DFT results

Q: What does BEEF-vdW give for In3AlAs2Sb2 (space group Cmm2) (+1% uniaxial strain along [010])?
A: The mean atomic volume is 32.0 A^3/atom.

Q: What does WC give for tetragonal Y2AlGaO4S2 (space group I4mm, tetragonal)?
A: The mean atomic volume is 15.0 A^3/atom.

Q: What does optB86b-vdW give for monoclinic Mg2Ge2PSb3 (space group C2, monoclinic)?
A: The mean atomic volume is 29.0 A^3/atom.

Task: estimate the DFT-PBEsol result for orthorhombic Sc3Ir3Rh3AlGa2 (space group Imm2, orthorhombic).
Answer: mean atomic volume 14.7 A^3/atom

Task: estimate the EAM (force field) result for Ti4CuAl5 (space group P-6m2).
Answer: mean atomic volume 16.9 A^3/atom

Q: What does DFT-PBEsol give for triclinic Au2HPS4 (space group P1, triclinic)?
A: The mean atomic volume is 21.7 A^3/atom.

Q: What does DFT-HSE06 give for tetragonal SbAlPAs (space group P-4m2, tetragonal)?
A: The mean atomic volume is 26.2 A^3/atom.

Q: What does r2SCAN+D3(BJ)-ATM give for rhombohedral In3GaP3As (space group R3m, rhombohedral)?
A: The mean atomic volume is 24.8 A^3/atom.

Q: What does DFT (LDA) give for tetragonal MgAg2SnS4 (space group I-42m, tetragonal)?
A: The mean atomic volume is 22.5 A^3/atom.

Q: What does PET-OMAD-S (machine-learned potential) give for K2SrTa2O7 (space group I4/mmm) (at 3 GPa)?
A: The mean atomic volume is 13.9 A^3/atom.
Experimentally, K2SrTa2O7 (I4/mmm) at ambient pressure has a volume of 14.42 Å³/atom (diffraction).

Task: estimate the PET-OMat-S (machine-learned potential) result for 3R-CuAlO2 (+2% strain applied along the [0001] axis).
Answer: mean atomic volume 10.3 A^3/atom
When unstrained CuAlO2 (R-3m) is measured, the volume is 10.04 Å³/atom (diffraction).

Q: What does optPBE-vdW give for trigonal Ca3Cu2 (space group P-3m1, trigonal)?
A: The mean atomic volume is 27.2 A^3/atom.

Task: estimate the vdW-DF result for wurtzite CdO (space group P63mc) (+2% uniaxial strain along [1-100]).
Answer: mean atomic volume 17.8 A^3/atom
Measurements on unstrained CdO (Fm-3m) find a volume of 12.95 Å³/atom (diffraction).

Q: What does rigid-ion Morse (force field) give for rhombohedral Ca3SiO5 (space group R3m) (+0.5% uniaxial strain along [0001])?
A: The mean atomic volume is 14.0 A^3/atom.
In experiments on unstrained Ca3SiO5 (R3m), the volume is 13.10 Å³/atom (diffraction).

Q: What does DFT-PBEsol give for Sn3Te2Se (space group P-3m1)?
A: The mean atomic volume is 29.4 A^3/atom.

Task: estimate the DFT (LDA) result for orthorhombic Al2Ga2SbAs3 (space group Pmm2, orthorhombic) ((001)-plane biaxial strain: +1.5%).
Answer: mean atomic volume 24.0 A^3/atom